Compound, Symmetry, System, Theory, Remark, Result, measured
CaS, P63/mmc, -, HSE, -, calculated smallest direct gap 4.029 eV, CaS (Fm-3m): smallest direct gap = 5.3 eV
BaSrPb2Se4, P2/m, -, HSE, -, calculated band gap 2.1 eV, -
Rb3TeO3F3, R3, keeping the Cs3TeO3F3 lattice, r²SCAN, -, shear modulus (Hill average) 9.75 GPa; Young's modulus (Hill average) 23.93 GPa; elastic constant C11 32.51 GPa; elastic constant C12 11.07 GPa; elastic constant C13 9.08 GPa, -
YScN2, C2, -2% equibiaxial strain in (010), GGA-PBEsol, -, "energy relative to the unstrained cell 14.08 meV/atom; mean in-plane stress, positive in tension -8.919 GPa", -
Fe2CrMn, Fm-3m, -, r²SCAN, doubtful, bulk modulus 96 GPa, -
Bi5SbS4Te5, P3m1, "+2% equibiaxial strain in (0001), other strain components zero", r2SCAN+D3(BJ), -, calculated band gap 0.4 eV, -
Cr3B4, Immm, -, r²SCAN, -, lattice constant a 2.901 Å; lattice constant b 2.927 Å; lattice constant c 12.98 Å; density 6.003 g/cm³; mean distance to the nearest neighbour 1.919 Å; shortest distance from Cr to its first shell of neighbours 2.124 Å, "a = 2.952, b = 2.986, c = 13.02 Å (diffraction, on the paper's own axes), density = 5.76 g/cm³ (orthorhombic)"
beta-RbCuC2, -, -, GGA-PBEsol, doubtful, hole mass (harmonic mean over directions) 0.991 m_e, -
Ba2Ag4CuGe3, P-4m2, +1.5% equibiaxial strain in (001), GGA-PBEsol, -, reflectance at 589 nm 57.24 %; refractive index at 589 nm 2.118; extinction coefficient at 589 nm 3.177; refractive index at 193 nm 1.121; extinction coefficient at 193 nm 1.790, -
HMnOI, Pmc21, -3% biaxial strain in the (010) plane, DSH, -, largest spin moment on one atom 4.674 μB, -
HfZrRuNi, P4mm, -, SevenNet-l3i5 (machine-learned potential), -, formation energy -0.6 eV/atom, -
CsRb2CoO4, I-4m2, -, HSE, -, magnetic moment 0.5 μB/atom, -